Zr2S3Se (Pm) by r2SCAN+rVV10 -> volume per atom 23.6 Å³/atom
tetragonal V-Pd-Pt compound VPd2Pt (P4/mmm), -2.4% biaxial strain in the (100) plane by r2SCAN meta-GGA -> volume per atom 14.3 Å³/atom
CuAlS2 (P42/m) by PET-OMAD-S (machine-learned potential) -> volume per atom 22.5 Å³/atom [experiment: CuAlS2 (I-42d): volume = 18.57 Å³/atom (diffraction)]
Zn2SiO4-III (Pnma), -0.5% biaxial strain in the (010) plane by rigid-ion Morse (force field) -> volume per atom 12.1 Å³/atom [experiment: unstrained Zn2SiO4 (R-3): volume = 12.52 Å³/atom (diffraction)]
rhombohedral KGeAs (R3m) by PET-OMat-S (machine-learned potential) -> volume per atom 28.4 Å³/atom
trigonal InSiS3 (P-31m) by PET-OMat-S+D3(BJ) (machine-learned potential) -> volume per atom 21.6 Å³/atom
orthorhombic MgZrO3 (magnesium zirconium oxide) (Imma) by MACE-MPA-0 (machine-learned potential) -> volume per atom 12.3 Å³/atom
rhombohedral MgCrCl6 (magnesium chromium chloride) (R-3) by MACE-MPA-0 (machine-learned potential) -> volume per atom 22.4 Å³/atom
tetragonal ordered Na1.5Li0.5Te (P-4m2) by DFT-LDA -> volume per atom 28.0 Å³/atom
tetragonal MgMnNi4Au2N2 (I4/mmm) by HSE03 (remark: not the ground state; doubtful) -> volume per atom 12.1 Å³/atom
orthorhombic Y2ScInN4 (yttrium scandium indium nitride) (Cmmm), -3% uniaxial strain along [010] by DFT (PBEsol) -> volume per atom 13.0 Å³/atom
HfIr2In (Fm-3m) by DFT (PBEsol) -> volume per atom 16.7 Å³/atom
triclinic CdAlGaSe3Te (P1) by DFT (PBEsol) -> volume per atom 26.9 Å³/atom
triclinic ZnIn2S2Se2 (P1), at 4 GPa by HSE06 hybrid DFT -> volume per atom 23.8 Å³/atom
tetragonal Y2AgPt5P2 (yttrium silver platinum phosphide) (I4mm) by DFT (PBEsol) -> volume per atom 17.2 Å³/atom
hexagonal Rb2AgAuSe2 (rubidium silver gold selenide) (P-6m2) by mBEEF -> volume per atom 30.3 Å³/atom